{"formula": "InGa3Al2P6", "sg": "P-4m2", "xc": "PBE+D3(BJ)", "electron effective mass [m_0]": 0.34}
{"formula": "ordered W0.5Mo0.5S2", "sg": "#160", "case": "[11-20] axis strained uniaxially by +1%", "xc": "GFN1-xTB (tight binding)", "remark": "doubtful: it relaxed to a cell whose proportions differ from the given one's by over 8%", "V/N [Å³ per atom]": 17}
{"formula": "SeTeTi", "sg": "#156", "xc": "r²SCAN+rVV10", "D(E) averaged from about 0.2 eV below to about 0.2 eV above EF [states/eV per atom]": 0.341, "average Fermi velocity [10⁵ m/s]": 3.659}
{"formula": "CoCu5Sn2", "sg": "#25", "case": "2.5 GPa", "xc": "BLYP", "calculated bandgap energy [eV]": 0.0}
{"formula": "galena (lead monosulfide)", "sg": "#225", "xc": "PET-OMat-S (machine-learned potential)", "longitudinal wave velocity of the polycrystalline aggregate [km s⁻¹]": 3.385, "transverse acoustic velocity vT in polycrystalline form [km s⁻¹]": 1.892, "Debye temperature (elastic) [K]": 208.9, "lab value": "longitudinal speed of sound = 3450 m/s (300 K, ultrasonic pulse-echo), transverse speed of sound = 1840 m/s (cubic, 298 K), Debye temperature = 228 K"}
{"formula": "IrNiSi4", "sg": "#166", "case": "2 GPa", "xc": "GGA-PBE", "V/N [Å³ per atom]": 14}
{"formula": "CdO4Sn3", "sg": "#25", "case": "4.5 GPa", "xc": "DFT-LDA", "remark": "doubtful", "D(E) averaged from about 0.2 eV below to about 0.2 eV above EF [states/eV per atom]": 0.137}
{"formula": "BaSrRu2O6", "sg": "P4/mmm", "xc": "optB86b-vdW", "net magnetic moment μ [μ_B/atom]": 0.4}
{"formula": "As2NiV", "sg": "#31", "xc": "GGA-PBEsol", "V/N [Å³ per atom]": 14}
{"formula": "AuErGaSc", "sg": "#216", "xc": "GGA-PBEsol", "crystallographic density Dx [g cm⁻³]": 9.738, "average distance from each atom to its closest neighbor [angstrom]": 2.982, "lattice parameter along the a axis [angstrom]": 6.887, "mean Er-site bond distance (CN = 8) [angstrom]": 2.982}
{"formula": "double perovskite La2NaO6Ta", "xc": "MACE-MPA-0 (machine-learned potential)", "V/N [Å³ per atom]": 14}
{"formula": "Al6TaW", "sg": "#12", "xc": "WC", "remark": "doubtful: it includes the strain energy of another functional's geometry", "ΔHf [eV/atom]": -0.2}
{"formula": "Al3LuO6", "sg": "#146", "case": "+2.25% (11-20) biaxial strain", "xc": "PBE+D3", "electron effective mass [m_0]": 0.35}
{"formula": "Al3As2In3P4", "sg": "#8", "xc": "GGA-PBE", "V/N [Å³ per atom]": 24}
{"formula": "AlB3N3Sb", "sg": "#156", "xc": "PBE+D3(BJ)", "V/N [Å³ per atom]": 10}
{"formula": "LaY", "sg": "#187", "case": "+3.6% (0001) biaxial strain", "xc": "SCAN", "V/N [Å³ per atom]": 37}
{"formula": "B2 CoFe", "sg": "#221", "xc": "MACE-MPA-0 (machine-learned potential)", "remark": "without LO-TO splitting", "maximum zone-center phonon frequency (no LO-TO splitting) [cm^-1]": 223}
{"formula": "O3S3V2Y2", "sg": "#115", "xc": "GGA-PBEsol", "net magnetic moment μ [μ_B/atom]": 0.4}
{"formula": "TiS (titanium monosulphide)", "sg": "#187", "xc": "r²SCAN", "remark": "doubtful", "D(E) averaged from about 0.2 eV below to about 0.2 eV above EF [states/eV per atom]": 0.157}
{"formula": "AlN (aluminium nitride)", "sg": "#194", "case": "[11-20] axis strained uniaxially by +0.75%", "xc": "GGA-PBEsol", "remark": "without LO-TO splitting", "maximum zone-center phonon frequency (no LO-TO splitting) [cm^-1]": 783, "lab value": "AlN (F-43m): highest zone-centre phonon = 646 cm⁻¹ (film, infrared spectroscopic ellipsometry)"}
{"formula": "B3InP4", "sg": "#215", "xc": "PET-OMAD-S (machine-learned potential)", "remark": "without LO-TO splitting", "maximum zone-center phonon frequency (no LO-TO splitting) [cm^-1]": 656}
{"formula": "Cu3Ni3Sn2", "sg": "#160", "case": "4.5 GPa", "xc": "r²SCAN", "relative volume change [%]": -2.665}
{"formula": "Ca2InGe", "sg": "Fmmm", "xc": "SevenNet-l3i5 (machine-learned potential)", "V/N [Å³ per atom]": 26}
{"formula": "Cu2NiSn", "sg": "#38", "xc": "GGA-PBEsol", "D(E) averaged from about 0.2 eV below to about 0.2 eV above EF [states/eV per atom]": 0.444}